Simulation summary

Task: estimate the PET-OMat-S (machine-learned potential) result for D023 zirconium trialuminide.
Answer: formation energy -0.47 eV per atom
In the lab, it shows a formation enthalpy of -206.4 kJ/mol (D023 tetragonal (tI16), 298 K, solution calorimetry in liquid Al).

Q: What does MACE-MPA-0 (machine-learned potential) give for La4RuIr in Cmmm?
A: The formation energy is -0.44 eV per atom.

Task: estimate the hybrid DFT (HSE06) result for WTa10 in C2/m (remark: doubtful: it includes the strain energy of another functional's geometry).
Answer: formation energy -0.02 eV per atom

Task: estimate the BEEF-vdW result for SrTeO4 (strontium tellurate) in P2/c.
Answer: formation energy -1.80 eV per atom

Q: What does SevenNet-l3i5 (machine-learned potential) give for Pt3Ti2NiAl9 in R3?
A: The formation energy is -0.65 eV per atom.

Q: What does PET-OMAD-S (machine-learned potential) give for Ge2Sn2SeSTe2 in Pm?
A: The formation energy is -0.26 eV per atom.

Q: What does PET-OMat-S (machine-learned potential) give for ScLa4Mg3 in P4/mmm?
A: The formation energy is -0.06 eV per atom.

Task: estimate the OFR2 result for Cu2V in P6/mmm (remark: doubtful: it includes the strain energy of another functional's geometry).
Answer: formation energy 0.07 eV per atom

Task: estimate the r²SCAN+SOC result for Mo2WTa3 in P4/mmm (remark: doubtful: it includes the strain energy of another functional's geometry).
Answer: formation energy -0.17 eV per atom

Task: estimate the DFT (r2SCAN) result for Ba3As2O2Se6 in P-3m1.
Answer: formation energy -1.48 eV per atom

Q: What does DFT-PBEsol give for Sr4Si3GeF4 in Pm?
A: The formation energy is -2.14 eV per atom.

Q: What does DFT (r2SCAN) give for Hf5MnRh4 in P4/mmm?
A: The formation energy is -0.74 eV per atom.